formula; space group; system; theory; computed widest gap near the Fermi level [eV]; computed gap between filled and empty levels [eV]; measured
rhombohedral ordered Rb₂S₀.₅Se₀.₅; R3̄m, No. 166; -; B3PW91; 3.259; 3.259; -
PbSnSSe; Cm; -; N12; 0.806; 0.806; -
orthorhombic Cu2 Rb1 S4 V1; Ama2, No. 40; -; HSE06; 2.186; 2.186; band gap 1.45 eV (optical measurement)
monoclinic ordered Hf₀.₇₅Ti₀.₂₅S₂; P2, No. 3; Sn_Hf (site 2 of 3), 1 in 6; r2SCAN; 0.546; 0.546; -